Cu2O (Pn-3m): calculated and measured properties

Lattice thermal conductivity at 300 K
- expt.: 5.6 W/(m K) (thermal conductivity, single crystal, 300 K)
- expt.: 5.58 W/(m K) (thermal conductivity, cuprite, 299 K)
- calculated, Boltzmann equation in PET-MAD, on a structure that the potential relaxed and DFT didn't, by the Boltzmann equation in a learned potential: 4.17 W/(m K)